| Compound | Symmetry | Functional | Remark | Result | observed |
|---|---|---|---|---|---|
| CHfN3Zr3 | R3m, no. 160 | PET-MAD-S 1.6 (machine-learned potential) | - | Hill shear modulus 142.6 GPa; Hill Young's modulus EH 347.4 GPa; elastic constant C11 390.3 GPa; elastic constant C12 104.3 GPa; elastic constant C13 126.3 GPa; elastic constant C33 352.7 GPa | - |
| O8Ru3W | R-3, no. 148 | MACE-MPA-0 (machine-learned potential) | - | Hill shear modulus 111.9 GPa; Hill Young's modulus EH 294.2 GPa; elastic constant C11 436.2 GPa; elastic constant C12 193.4 GPa; elastic constant C13 203.2 GPa; elastic constant C33 332.7 GPa | - |
| Ag3Mn | Cmmm, no. 65 | PET-OMat-S (machine-learned potential) | not the ground state | Hill shear modulus 31.16 GPa; Hill Young's modulus EH 83.46 GPa; Poisson's ratio (Hill) 0.339; longitudinal sound speed in the polycrystalline material 3.754 km/s; speed of sound (shear waves, polycrystal) 1.851 km/s; Debye temperature from elastic constants 239.3 K | - |
| cubic perovskite yttrium orthoaluminate | Pm-3m, no. 221 | SevenNet-l3i5 (machine-learned potential) | - | Hill shear modulus 122.9 GPa; Hill Young's modulus EH 305.8 GPa; elastic constant C11 336.1 GPa; elastic constant C12 130.9 GPa; elastic constant C44 138.6 GPa; Poisson's ratio (Hill) 0.244 | - |
| NiRhCuAl | F-43m | MACE-MPA-0 (machine-learned potential) | - | Hill shear modulus 30.48 GPa; Hill Young's modulus EH 86.12 GPa; elastic constant C11 166.1 GPa; elastic constant C12 164.0 GPa; elastic constant C44 96.60 GPa; Poisson's ratio (Hill) 0.413 | - |
| Ga4HgS8Zn | C2, no. 5 | PET-OMAD-S (machine-learned potential) | - | Hill shear modulus 26.66 GPa; Hill Young's modulus EH 66.59 GPa; Poisson's ratio (Hill) 0.249; longitudinal sound speed in the polycrystalline material 4.194 km/s; speed of sound (shear waves, polycrystal) 2.425 km/s; Debye temperature from elastic constants 290.7 K | - |
| As2GeOSi | Cc, no. 9 | SevenNet-l3i5 (machine-learned potential) | - | Hill shear modulus 13.24 GPa; Hill Young's modulus EH 29.49 GPa; Poisson's ratio (Hill) 0.114; longitudinal sound speed in the polycrystalline material 2.685 km/s; speed of sound (shear waves, polycrystal) 1.772 km/s; Debye temperature from elastic constants 209.3 K | - |
| Ag2CuIr3 | P3m1, no. 156 | PET-OMat-S (machine-learned potential) | - | Hill shear modulus 70.01 GPa; Hill Young's modulus EH 186.9 GPa; elastic constant C11 347.6 GPa; elastic constant C12 148.5 GPa; elastic constant C13 111.9 GPa; elastic constant C33 276.2 GPa | - |
| CrMn2S3 | C2/m, no. 12 | MACE-MPA-0 (machine-learned potential) | - | Hill shear modulus 30.90 GPa; Hill Young's modulus EH 76.09 GPa | - |
| thortveitite-type yttrium pyrosilicate | - | PBE | - | Hill shear modulus 59.81 GPa; Hill Young's modulus EH 156.8 GPa; ΔE (vs. P21/m phase) -10.01 meV atom⁻¹; Poisson's ratio (Hill) 0.311; longitudinal sound speed in the polycrystalline material 7.455 km/s | shear modulus = 65 GPa, Young's modulus = 170 GPa, Poisson's ratio = 0.32 |
| CdO6Zn5 | P3m1, no. 156 | PBEsol | - | Hill shear modulus 33.75 GPa; Hill Young's modulus EH 93.45 GPa; elastic constant C11 180.2 GPa; elastic constant C12 110.5 GPa; elastic constant C13 104.6 GPa | - |
| BCo2Mn | Pnma, no. 62 | MACE-MPA-0 (machine-learned potential) | - | Hill shear modulus 97.98 GPa; Hill Young's modulus EH 248.6 GPa; Poisson's ratio (Hill) 0.269; longitudinal sound speed in the polycrystalline material 6.263 km/s; speed of sound (shear waves, polycrystal) 3.522 km/s; Debye temperature from elastic constants 548.0 K | - |